Computed values

[DFT (PBEsol)] SiO₂ (space group Ama2, #40), +2% biaxial strain parallel to (100), zero out-of-plane strain: low-frequency dielectric constant = 3.8 [lab value: unstrained SiO2 (amorphous, quartz glass): static permittivity = 3.8]
[DFT (PBEsol)] wurtzite AlN, under uniaxial strain of -1.2% in the [0001] direction: low-frequency dielectric constant = 8.6 [lab value: unstrained AlN (wurtzite, P63mc): static permittivity = 9.14 (300 K, reflectivity)]
[DFT (PBE)] ordered Mg₀.₂₅Cd₀.₇₅S (space group Amm2, #38): low-frequency dielectric constant = 9.1
[DFT-LDA] LiH (space group Fm-3m), -1% uniaxial strain along [111]: low-frequency dielectric constant = 14.1 [lab value: unstrained LiH (Fm-3m): static permittivity = 12.9 (298 K, lithium-7 isotope)]
[DFT (PBE)] InGa₃Al₂N₆ (space group P-4m2, #115), +1.5% (001) biaxial strain: low-frequency dielectric constant = 11.1
[PBE+D3(BJ)] 2H-WSSe: low-frequency dielectric constant = 12.6
[DFT (PBE)] Cs₂PtCl₆ (space group Fm-3m, #225), under uniaxial strain of +0.75% in the [001] direction: low-frequency dielectric constant = 6.1
[DFT (PBE)] TiSiC2 (space group P3m1), on the lattice of ZrSiC2: low-frequency dielectric constant = 21.1
[r2SCAN meta-GGA] HfZrO4 (space group Pc), +0.5% biaxial strain in the (010) plane: low-frequency dielectric constant = 19.0 [lab value: Hf0.5Zr0.5O2 (alloy): static permittivity = 61 (10 nm film, 1 kHz, zero bias, oxygen-deficient (0.1 s ozone dose), mixed orthorhombic/tetragonal, small-signal capacitance)]
[DFT (PBEsol)] Sr₂H₂ClBr (space group P4mm, #99), under 8 GPa: low-frequency dielectric constant = 7.5
[DFT-LDA] AlBN₂ (space group P3m1, #156), under 4 GPa: low-frequency dielectric constant = 9.8
[PBE+D3(BJ)] WS₂ (space group P6₃/mmc, #194), +4.5% biaxial strain parallel to (0001), zero out-of-plane strain: low-frequency dielectric constant = 12.1
[DFT (PBE)] TiSi₃O₈ (space group C2/m, #12): low-frequency dielectric constant = 27.9
[DFT (PBEsol)] ordered Sn₀.₅Si₀.₅O₂ (space group Cmmm, #65), -2% (001) biaxial strain: low-frequency dielectric constant = 13.0
[DFT (PBEsol)] HfO₂ (space group Pbcn, #60): low-frequency dielectric constant = 21.7 [lab value: HfO2 (phase not stated): static permittivity = 24]
[DFT (PBEsol)] tetragonal perovskite PbTiO₃, under uniaxial strain of +0.8% in the [110] direction: low-frequency dielectric constant = 100.2 [lab value: unstrained PbTiO3 (perovskite, P4mm): static permittivity = 200 (approximate value)]
[DFT (PBEsol)] CsGaF₄ (space group I-4m2, #119): low-frequency dielectric constant = 6.1
[DFT (PBEsol)] rock-salt LiBr (space group Fm-3m, #225): low-frequency dielectric constant = 12.4 [lab value: static permittivity = 13.2 (NaCl type, infrared reflectivity oscillator fit)]
[r2SCAN meta-GGA] Na3Y3Se5S (space group Cm), at 4 GPa: low-frequency dielectric constant = 11.6
[DFT (PBEsol)] pyrite PtP₂, +1.5% (001) biaxial strain: low-frequency dielectric constant = 22.9
[DFT (PBE)] cubic double perovskite Ba₂YNbO₆: low-frequency dielectric constant = 63.4 [lab value: static permittivity = 33 (at 1 MHz)]
[DFT (PBEsol)] RbBr (space group Fm-3m, #225), in the RbCl lattice: low-frequency dielectric constant = 4.4 [lab value: unstrained RbBr (NaCl structure, Fm-3m): static permittivity = 4.9 (298 K)]
[PBEsol+U] LiCuS (space group F-43m, #216), under 12 GPa: low-frequency dielectric constant = 8.5
[DFT (PBE)] MgGeO₃ (space group R32, #155): low-frequency dielectric constant = 12.2 [lab value: MgGeO3 (Pbca): static permittivity = 6.8 (polycrystal, microwave dielectric measurement)]